At the GFN1-xTB (tight binding) level, MoTi5N6 (P4/mmm) (remark: without LO-TO splitting) shows a highest zone-center phonon frequency of 398 cm-1. According to TASK, orthorhombic Ca<sub>2</sub>HgSSe<sub>2</sub> (Cmc2<sub>1</sub>, #36) has a computed smallest direct gap of 2.780 eV. At the DFT (PBEsol) level, GaSiIO6 (P312) shows a formation energy of -1.32 eV/atom. At the DFT (PBEsol) level, monoclinic SrSnNb<sub>2</sub>O<sub>8</sub> (C2/m, #12) shows a formation energy of -2.50 eV/atom. As measured, CdO (NaCl structure, Fm-3m) has a formation enthalpy of -61 kcal/mol. At the DFT (r2SCAN) level, wurtzite cadmium(II) oxide shows a formation energy of -1.18 eV/atom. According to optB88-vdW, monoclinic Rb<sub>4</sub>Sn<sub>3</sub>GeSb<sub>2</sub>Bi<sub>2</sub> (Cm, #8) (remark: doubtful: it includes the strain energy of another functional's geometry) has an energy of mixing from Rb2Sn2SbBi and Rb2Ge2SbBi in the P3m1 structure of 7.404 meV/atom. In experiments on Pt3Ag (Pm-3m), the volume is 14.83 Å³/atom (diffraction). According to r2SCAN+SOC, L12 Pt3Ag (Pm-3m) has a volume of 15.6 Å³/atom. According to DFT (r2SCAN), MnIn (Pm-3m) (remark: not the ground state) has a density of states within about 0.2 eV of the Fermi level of 0.527 states/eV per atom, a mean Fermi velocity of 4.938 10⁵ m/s, a spin polarisation near the Fermi level of -49.61 % and a largest spin moment on one atom of 3.838 μB.